- PbLaFe₂O₆ in R32: PET-OMat-S (machine-learned potential) volume 12.4 Å³ per atom
- Ga₄TeSe₃ in P3m1, biaxial ε∥ = -3%, (0001) plane: PBE0@PBE calculated smallest direct gap 2.106 eV
- lutetium oxide in P6/mmm: LAK volume 17.1 Å³ per atom [experiment: Lu2O3 (I213): volume = 14.02 Å³/atom (diffraction)]
- HfTiMoS₆, nanosheet, using the HfSnMoS₆ cell parameters: HSE06 calculated band gap 0.00 eV
- Na2NiP2O7 in C2/c: r2SCAN largest spin moment on one atom 1.710 μB
- Y2AlInN4 in I-4m2: PBE (remark: doubtful) mean electron effective mass 0.41 electron masses
- GeSi₇ in R3m, biaxial ε∥ = -3%, (0001) plane: WC (remark: doubtful: the gap is so narrow that the bands may be crossed or inverted) calculated band gap 0.05 eV
- LaOs4Sb12 in Im-3: r2SCAN+SOC (remark: doubtful) density of states within about 0.4 eV of the Fermi level 0.299 states/eV per atom
- SnWTe₄ in P2/m, external pressure of 4 GPa: vdW-DF-C09 density of states within about 0.2 eV of the Fermi level 0.522 states/eV per atom
- phenacite-type germanium nitride, +2.4% uniaxial deformation along [11̄00]: PBEsol lattice constant c 3.074 Å, density 5.210 g/cm³, mean distance to the nearest neighbour 1.840 Å, shortest distance from Ge to its first shell of neighbours 1.838 Å, longest distance from Ge to its first shell of neighbours 1.864 Å, mean transverse strain -0.707 % [experiment: unstrained Ge3N4 (phase not stated): density = 5.25 g/cm³ (300 K); unstrained Ge3N4 (β, P63/m): a = 8.028, c = 3.077 Å]
- TaSbO₅ in Pm: PBEsol mean distance from the Sb site to its 6 nearest neighbours 1.980 Å
- CaRuO2Se in P4/mmm, on the lattice of CaRuO2S: PBE (remark: doubtful) net magnetic moment 0.09 μB per atom
- Ti₃Hf₂Nb₃Si₈ in Pmm2: PBE density of states within about 0.4 eV of the Fermi level 0.571 states/eV per atom
- WMo₃Te₈ in Pmm2, +1% uniaxial deformation along [001]: HSE06@PBE calculated smallest direct gap 1.259 eV
- ScTiPt₂ in Amm2: MACE-MPA-0 (machine-learned potential) volume 17.2 Å³ per atom
- HfTiB₂ in Pmc2₁: revPBE formation energy -0.75 eV per atom
- AsMnO₃ in I4mm, using the SbMnO₃ cell parameters: rev-vdW-DF2 density of states within about 0.4 eV of the Fermi level 0.279 states/eV per atom, spin polarisation near the Fermi level 71.90 %, largest spin moment on one atom 4.003 μB
- LaMnSi in P4/nmm, treated as non-magnetic: PBEsol calculated band gap 0.00 eV
- thallium chloride in F4̄3m: r2SCAN+SOC energy relative to the rocksalt structure 127.0 meV/atom
- Ni2PdSn in F-43m, on the lattice of Ni2CuSn: r2SCAN+rVV10 density of states within about 0.2 eV of the Fermi level 0.561 states/eV per atom, mean Fermi velocity 5.910 10⁵ m/s, largest spin moment on one atom 0.000 μB
- zirconium ditelluride in P3̄m1: vdW-DF-C09 density of states within about 0.2 eV of the Fermi level 0.317 states/eV per atom, mean Fermi velocity 5.356 10⁵ m/s, Drude plasma energy (mean over directions) 3.039 eV, Drude plasma energy (in the basal plane) 3.390 eV, Drude plasma energy (along c) 2.175 eV, resistivity times mean free path, ρλ (mean over directions) 31.22 10⁻¹⁶ Ω m²
- Ti₂W₅ in Fmmm, +1% uniaxial deformation along [100]: PBEsol density of states within about 0.2 eV of the Fermi level 0.845 states/eV per atom, energy relative to the unstrained cell 1.423 meV/atom, uniaxial stress, positive in tension 3.003 GPa
- YbReMnSb₂ in P3m1: SCAN (remark: doubtful; 4f moments left out) net magnetic moment 0.55 μB per atom
- RuCoAl₂ in I4/mmm, +2% uniaxial deformation along [100]: PBEsol (remark: doubtful) density of states within about 0.2 eV of the Fermi level 0.517 states/eV per atom